Simulation summary

Q: What does DFT (PBE) give for Al-site In (In_Al) (next to 1 Cu and 6 Pt) in rhombohedral Al4CuPt3 [R3, #146] (1-in-16 replacement) (remark: doubtful: it includes the strain energy of another functional's geometry)?
A: The substitution energy is 1.69 eV.

Task: estimate the DFT (PBE) result for tetragonal CsF2K(110) surface [P4/mmm, #123] (5.8 Å thick).
Answer: electron affinity 0.85 eV

Experimentally, GaS8V4 (rhombohedral lacunar spinel, R3m) has an ordered moment of 0.22 μB (for V, 1.5 K, powder neutron diffraction).
Q: What does DFT (PBEsol) give for cubic GaS8V4 [F-43m, #216]?
A: The density of states within about 0.4 eV of the Fermi level is 0.537 states/eV per atom, the spin polarisation near the Fermi level is 4.64 % and the largest spin moment on one atom is 1.022 μB.

Q: What does r²SCAN+rVV10 give for Sb-site Ge (Ge_Sb) in cubic Na3O4Sb [P-43n, #218] (1-in-4 replacement)?
A: The net spin moment of the cell is 1 μB and the largest spin moment on one atom is 0.196 μB.

Q: What does optB86b-vdW give for Ge-site As (As_Ge) in A15 GeNb3 (1-in-8 replacement) (remark: doubtful)?
A: The density of states within about 0.4 eV of the Fermi level is 0.984 states/eV per atom.

Task: estimate the DFT (PBEsol) result for Ti-site vanadium in orthorhombic Mg3O7Ti2 [Cmc2_1, #36] (with 25% vanadium).
Answer: theoretical widest gap near the Fermi level 1.727 eV and theoretical gap between filled and empty levels 0.020 eV

Q: What does DFT-LDA give for cubic CuMgSn [F-43m, #216]?
A: The density of states within about 0.2 eV of the Fermi level is 0.337 states/eV per atom and the mean Fermi velocity is 10.12 10⁵ m/s.

Q: What does DFT (PBEsol) give for Cd-site Sn (Sn_Cd) in orthorhombic CdMgO4Zn2 [Amm2, #38] (1-in-4 replacement)?
A: The substitution energy is -0.40 eV.